DFT (PBE) predicts that the lutetium indium gallium nitride Lu3InGaN5 (R3m) (remark: doubtful: it includes the strain energy of another functional's geometry) has a formation energy per atom of -0.98 eV atom⁻¹.

PBE+D2 predicts that Ge2VSbSe5 (P3m1) (remark: doubtful: it includes the strain energy of another functional's geometry) has a formation energy per atom of -0.31 eV atom⁻¹.

DFT (PBEsol) predicts that SnCdS2 (R-3m) has a formation energy per atom of -0.48 eV atom⁻¹.

PET-OMAD-S (machine-learned potential) gives Al3GaP2As2 (Fmm2) a formation energy per atom of -0.46 eV atom⁻¹.

DFT (PBEsol) predicts that the titanium niobium nitride Ti2NbN3 (P-3m1) has a formation energy per atom of -1.71 eV atom⁻¹.

DFT-LDA predicts that ordered In0.5Ga0.5Se (I4/mcm) has a formation energy per atom of -0.45 eV atom⁻¹.

DFT-LDA predicts that ordered ReSe0.75Te1.25 (Pm) (remark: doubtful: it includes the strain energy of another functional's geometry) has a formation energy per atom of -0.06 eV atom⁻¹.

PW91 gives VSiC2 (P3m1) a formation energy per atom of -0.03 eV atom⁻¹.

DFT-LDA gives the magnesium mercury zinc oxide Mg2HgZnO4 (P4/mmm) (remark: doubtful: it includes the strain energy of another functional's geometry) a formation energy per atom of -1.82 eV atom⁻¹.

SevenNet-l3i5 (machine-learned potential) predicts that Ta3SbO10 (P4mm) has a formation energy per atom of -2.32 eV atom⁻¹.

RPBE gives PbSnPSb (R3m) (remark: doubtful: it includes the strain energy of another functional's geometry) a formation energy per atom of 0.07 eV atom⁻¹.

PBE+D3(BJ) gives silicon(IV) oxide (I4_1/amd) (remark: doubtful: it includes the strain energy of another functional's geometry) a formation energy per atom of -2.66 eV atom⁻¹. Measurements on SiO2 (P3121) find a formation enthalpy of -910.9 kJ/mol (298 K, Kubaschewski thermochemical tables).

MACE-MPA-0 (machine-learned potential) gives the tantalum vanadium selenide TaVSe5 (I4mm) a formation energy per atom of -0.26 eV atom⁻¹.

BLYP predicts that CoRu intermetallic (P6_3/mmc) has a formation energy per atom of 0.18 eV atom⁻¹.

DFT (PBE) predicts that WMo3S3Te5 (Pm) (remark: doubtful: it includes the strain energy of another functional's geometry) has a formation energy per atom of -0.44 eV atom⁻¹.

PET-OMat-S (machine-learned potential) predicts that the tantalum tungsten niobium phosphide TaWNb2P4 (Amm2) has a formation energy per atom of -0.82 eV atom⁻¹.